Computed values

With PBE, we obtain for Al₂LaLuO₆ (I4̄2m) (under uniaxial strain of +1.2% in the [001] direction) a ⟨ε⊥⟩ of -0.402 %.

With PBE, we obtain for a freestanding sheet of indium(II) sulfide a softest optical mode frequency at q = 0 (negative if unstable) of 43.69 cm^-1.

Calculations on a sheet of ZrSe3 (-0.8% biaxial strain in its plane) with PBE yield an electron affinity χ of 5.14 eV.

With MACE-MPA-0+D3(BJ) (machine-learned potential), we obtain for Hf4Ti2SiGeO16 (P-4m2) a softest optical mode frequency at q = 0 (negative if unstable) of 65.93 cm^-1.

With PET-OMAD-S (machine-learned potential), we obtain for As₂BiI₂Nb (Imm2) a softest optical mode frequency at q = 0 (negative if unstable) of 32.77 cm^-1.

With PW91, we obtain for AlAs₃Ga₂ (Cm) (under uniaxial strain of -1% in the [100] direction) a computed energy band gap of 0.55 eV.

Calculations on cristobalite-type BPO4 (I-4) (-3% biaxial strain in the (001) plane) with PBE+D3(BJ) yield a volume per atom of 10.2 A^3/atom. As measured, unstrained BPO4 (I-4) has a volume of 10.38 Å³/atom (diffraction).

Calculations on C₄NbSi₂Ti (P3m1) (-0.8% biaxial strain parallel to (0001)) with PBEsol yield an average DOS within approximately ±0.2 eV of the Fermi level of 0.317 states/eV per atom, an energy difference ΔE with respect to the unstrained lattice of 2.068 meV atom⁻¹ and a mean in-plane normal stress in the tension-positive convention of -3.394 GPa.

With MACE-MPA-0 (machine-learned potential), we obtain for low quartz (silicon(IV) oxide) a volume per atom of 13.4 A^3/atom. Measurements on SiO2 (P3221) find a volume of 12.58 Å³/atom (diffraction).

With rSCAN, we obtain for AlBi₂FeSe₆ (R3) a net spin moment of 0.50 μ_B/atom.

Calculations on O₆Sr₂TiZr (I4/m) with AM05 yield a computed energy band gap of 2.66 eV.

With MACE-MPA-0 (machine-learned potential), we obtain for Al₂LaP (P6₂22) a softest optical mode frequency at q = 0 (negative if unstable) of -85.26 cm^-1.

With PBE, we obtain for GeIrPdSi (Pm) (remark: doubtful: it includes the strain energy of another functional's geometry) an enthalpy of formation of -0.51 eV/atom.

With PET-OMat-S (machine-learned potential), we obtain for MgO₄Ti₂ (Fd3̄m) a volume per atom of 11.2 A^3/atom.

With HSE06@PBE, we obtain for Janus SSeSn (-2.4% biaxial strain parallel to (0001)) a computed direct band gap of 2.097 eV.

With LDA, we obtain for cubic tantalum(IV) carbide an average DOS within approximately ±0.2 eV of the Fermi level of 0.316 states/eV per atom and an average vF of 9.513 10⁵ m/s.

Calculations on anhydrous magnesium chloride (Ibam) with HSE06 yield a computed direct band gap of 6.359 eV. In the lab, MgCl2 (R-3m) shows a band gap of 9.2 eV.

Calculations on γ-CuTi (P4/nmm) (at 2 GPa) with PET-OMAD-S (machine-learned potential) yield a volume per atom of 13.6 A^3/atom. In the lab, CuTi (P4/nmm) at ambient pressure shows a volume of 14.22 Å³/atom (diffraction).

Calculations on S₃SeSnW (P3m1) (+1% biaxial strain parallel to (0001)) with PBE+D3(BJ) yield a volume per atom of 20.5 A^3/atom.

Calculations on ordered ZnSe₀.₂₅S₀.₇₅ (P4̄3m) with WC yield a computed direct band gap of 1.690 eV.

Calculations on phenacite-type trigermanium tetranitride (under uniaxial strain of +1% in the [0001] direction) with PBE yield a me* of 0.23 m_e.

Calculations on AlBNP (P6̄m2) (at 4 GPa) with HSE06@PBE yield a computed energy band gap of 1.17 eV.

With PBE+rVV10L, we obtain for Al4Hf3C6 (R-3m) (remark: doubtful: it includes the strain energy of another functional's geometry) an enthalpy of formation of -0.54 eV/atom.

Calculations on a freestanding sheet of germanium(II) selenide (under an in-plane biaxial strain of -1%) with PBE yield an energy difference ΔE with respect to the unstrained lattice of 1.478 meV atom⁻¹ and a mean in-plane stress (σxx + σyy)/2 (negative in compression) of -0.575 N/m.